- cubic Sr2TiSnO6 (strontium titanium tin oxide) in #225: r²SCAN formation energy from the elements -3.0 eV per atom
- Ba5SrPbSnO2 in P4/mmm: PBE+D3 formation energy from the elements -1.4 eV per atom
- rhombohedral CdCoTe2 (cadmium cobalt telluride) in #160: GGA-PBEsol (remark: not the ground state; doubtful) formation energy from the elements 0.1 eV per atom
- monoclinic Ta2WPtGe4 (tantalum tungsten platinum germanide) in #6: PET-OMat-S (machine-learned potential) formation energy from the elements 0.1 eV per atom
- orthorhombic YAuTi2O6 (yttrium gold titanium oxide) in #31: MACE-MPA-0 (machine-learned potential) formation energy from the elements -2.7 eV per atom
- monoclinic ZrTiGe2Si2 in #5: GGA-PBEsol formation energy from the elements -0.6 eV per atom
- YAlO3 in R-3c: BLYP formation energy from the elements -3.6 eV per atom; vs experiment: YAlO3 (perovskite, Pnma): formation enthalpy = -1813.4 kJ/mol (298 K)
- NiRhCuAl in Pmm2: GGA-PBE (remark: doubtful: it includes the strain energy of another functional's geometry) formation energy from the elements -0.3 eV per atom
- rhombohedral molybdenum diboride: PET-OMat-S (machine-learned potential) formation energy from the elements -0.4 eV per atom; vs experiment: MoB2 (hexagonal, P6/mmm): formation enthalpy = -96.2 kJ/mol (298 K)
- trigonal InGaSb2 (indium gallium antimonide) in #156: PET-MAD-S 1.6+D3(BJ) (machine-learned potential) formation energy from the elements -0.2 eV per atom
- tetragonal LiKF2 (lithium potassium fluoride) in #122: GGA-PBE formation energy from the elements -2.8 eV per atom
- δ′-dititanium nitride: rev-vdW-DF2 (remark: doubtful: it includes the strain energy of another functional's geometry) formation energy from the elements -1.4 eV per atom; vs experiment: Ti2N (P42/mnm): formation enthalpy = -397.4 kJ/mol (handbook value quoted as experimental)